Formula, Space group, System, Theory, Calculated band gap [eV], measured
Ti2Pt2S6TeSe, Cm, -, HSE06+D3(BJ), 0.4, -
Ir4Tl4AlB, C2/m, -, DFT-HSE06, 0.0, -
rutile tin(IV) oxide, -, -, DFT-HSE06, 2.9, "band gap 3.8 eV (rutile, powder, UV-vis-NIR diffuse reflectance)"
YAgOS, R-3m, -, GW (G0W0@HSE06), 2.3, -
La2AgIn3, P3m1, at 4.5 GPa, HISS, 0.0, -
Na2TiF6 (disodium hexafluorotitanate), P-31m, -, evGW@r2SCAN, 12.1, -
Nb6AlBi, Pm-3, -, DFT-PBEsol, 0.0, -
SiTe2, C2/c, -, TM, 0.4, -
BaSrHf2O6, R3, +0.75% shear strain between [0001] and [11-20], DFT-HSE06, 6.1, -
Ga2Sb, P63/mmc, -, MVS, 0.0, -
Ba3NiO4, R-3c, +2.4% uniaxial strain along [11-20], DFT-r2SCAN, 1.1, -
TaTiCN, Pmn21, -, DFT-HSE06, 0.0, -